Computed values

Formula; Space group; Case; lab value; Functional; Remark; Result
CH7N7O4; Pc; +2.4% biaxial strain in the (001) plane; -; DFT-LDA; doubtful; m_e* 7.09 m_e
C12H4N2Se2; P-1; -; -; r2SCAN+rVV10; doubtful; m_h* (harmonic average over directions) 2.835 m_e
PbSn2ZnTe4; P4mm; at 2 GPa; -; DFT (PBEsol); -; average volume per atom 28.6 Å³ per atom
Ga2AlN3; Cm; Cm order with 50% unlike pairs; Ga2AlN3 (alloy, P63mc): band gap 4.09 eV (film, photoluminescence peak); HSE06@PBE; -; calculated E_g^dir 3.938 eV